MgAl2Te4 [I-4] by r²SCAN+rVV10 and r²SCAN -> hole Frohlich coupling 1.18, hole polaron binding 42 meV, hole polaron mass 1.9 m_e, mean longitudinal polar phonon 35 meV
GaS [R3m] by r²SCAN+rVV10 -> calculated band gap 1.86 eV; vs observed: GaS (3-layer polytype, R3m): band gap 2.53 eV (nanostructure, optical)
Sm2MoO6 [C2/c], temp. 300 K by r2SCAN meta-GGA -> frequency below which heat is carried in 100 nm grains (50%) 59 cm-1, frequency below which heat is carried in 100 nm grains (90%) 232 cm-1
HfTiSi2O8 [I-4m2] by r2SCAN meta-GGA -> mean on site force constant (Hf) 410 N/m, mean on site force constant (Ti) 277 N/m, mean on site force constant (Si) 732 N/m, mean on site force constant (O) 322 N/m